Simulation summary

formula; symmetry; system; functional; remark; result; experimental value
vacancy-ordered double perovskite cesium tin(IV) chloride; Fm3̄m, No. 225; V_Cs⁰ defect, periodic cell with 36 atoms; HSEsol; -; "theoretical widest DOS gap near the Fermi level E_F 3.641 eV; theoretical gap between the highest occupied and lowest unoccupied levels 0.021 eV; maximum site-projected spin moment 0.037 Bohr magnetons"; undoped Cs2SnCl6 (vacancy-ordered double perovskite, Fm-3m): band gap 3.9 eV
Al6As5Sb; P3m1; Ge substituting for As (site 2 of 5), 5% Ge; DFT (PBE); doubtful: the moment doesn't fit the electron count, so bands are partly filled on this k-mesh; "total spin moment m_s of the cell 0.555 Bohr magnetons; maximum site-projected spin moment 0.035 Bohr magnetons"; -
BInP₂; R3m, No. 160; S_P defect (4-fold site), 1 out of 14; MACE-MPA-0 (machine-learned potential); doubtful: it relaxed to a cell whose proportions differ from the given one's by over 8%; energy of substitution -0.88 eV; -
BiS₂Sc₃Se₂Te₂; -; freestanding sheet; PBEsol0; doubtful: it includes the strain energy of another functional's geometry; E_mix (reference: BiSc₃Se₂Te₄ and BiSc₃Se₂S₄ sheets of the same type) 15.24 meV/atom; -
ordered Ge₀.₈₇₅Si₀.₁₂₅; R3m, No. 160; As_Ge defect (site 2 of 7), x_As = 14.3%; optB88-vdW; -; theoretical gap between the highest occupied and lowest unoccupied levels 0.000 eV; -
ordered In₀.₅Ga₀.₅P₀.₇₅As₀.₂₅; R3m, No. 160; P_As⁰ defect, 32-atom cell, μ_i = μ_i(pure element); DFT-LDA; doubtful: it includes the strain energy of another functional's geometry; formation enthalpy -0.13 eV; -
O₄TiV(100) slab; Cmmm, No. 65; 9.8 Å thick; DFT (PBE); -; E_vac − E_F 5.97 eV; -
ordered AlP₀.₅As₀.₅(112̄0) slab; P3m1, No. 156; 5.9 Å thick; vdW-DF-C09; -; ionization energy 5.47 eV; -
SnSiGe2; P3m1; (11-20) surface, 4.1 Å film, hydrogen-capped; DFT (PBE); -; E_vac − E_CBM 2.82 eV; -
wolframite-type scandium tantalate; -; -; r2SCAN meta-GGA; -; formation energy -3.49 eV atom⁻¹; -
CdCl₆Ti; -; freestanding sheet; AM05; -; formation energy -1.40 eV atom⁻¹; -
bixbyite indium(III) oxide; -; V_In⁰ defect (site 1 of 2), periodic cell with 40 atoms; DFT (PBEsol); -; "theoretical widest DOS gap near the Fermi level E_F 1.147 eV; theoretical gap between the highest occupied and lowest unoccupied levels 0.000 eV"; undoped In2O3 (cubic bixbyite, Ia-3): band gap 2.9 eV
FeB-type NiY(010) slab; -; 8.2 Å thick; DFT (PBE); -; E_vac − E_F 3.39 eV; -
NaBiSSe; R3m; -; DFT (PBEsol); -; lowest q = 0 optical phonon frequency ν_opt (minus sign if imaginary) 83.32 cm⁻¹; -
CuO (cupric oxide); P4₂/mmc, No. 131; (101) facet, 15.1 Å thick; DFT (PBEsol); -; density of states N(E) averaged over approximately E_F ± 0.2 eV 0.577 states/eV per atom; -
S₄TaW; P6̄m2, No. 187; -; SCAN; -; density of states N(E) averaged over approximately E_F ± 0.4 eV 0.324 states/eV per atom; -
ordered CdS₀.₈₇₅Se₀.₁₂₅; Cmmm, No. 65; As_S defect (site 2 of 3), 1 out of 14; DFT-LDA; doubtful; "total spin moment m_s of the cell 0.278 Bohr magnetons; maximum site-projected spin moment 0.087 Bohr magnetons"; -
Zr2CS MAX phase; P63/mmc; neutral C vacancy, 32-atom cell, from the pure elements; r2SCAN meta-GGA; -; formation enthalpy 3.46 eV; -
FeMnNiPd; Ama2, No. 40; -; DFT (PBE); -; "lattice parameter a 4.315 Å; cell length b 9.037 Å; unit-cell edge length c 5.427 Å; D_calc 8.659 g/cm3; average distance from each atom to its closest neighbor 2.577 Å; minimum atomic pair distance r_min 2.558 Å"; -
AuCdSb(110) slab; F4̄3m, No. 216; 9.4 Å thick; PET-OMat-S (machine-learned potential); -; surface energy 0.24 J/m2; -
ramsdellite MnO2; Pnma; (001) surface, 7.0 Å film; DFT (PBEsol); not the ground state; ionization energy 6.38 eV; -
WMo6; C2/m; -; PET-OMAD-S (machine-learned potential); -; lowest q = 0 optical phonon frequency ν_opt (minus sign if imaginary) 104.4 cm⁻¹; -
Al2S3; R-3c; -; WC; -; "elastic stiffness constant C44 53.61 GPa; ν_H 0.264; polycrystalline P-wave velocity 7.863 km s⁻¹; S-wave velocity of the polycrystalline material 4.453 km s⁻¹; Θ_D (elastic) 568.9 K"; -
BiSbTe₃; P2/m, No. 10; -; r2SCAN+rVV10; doubtful: the gap is so narrow that the bands may be inverted; hole effective mass m_h* harmonically averaged over directions 0.029 m_0; BiSbTe3 (R-3m): hole mass 0.14 m_e (single crystal, cyclotron mass, p-type metallic sample, Shubnikov-de Haas oscillations)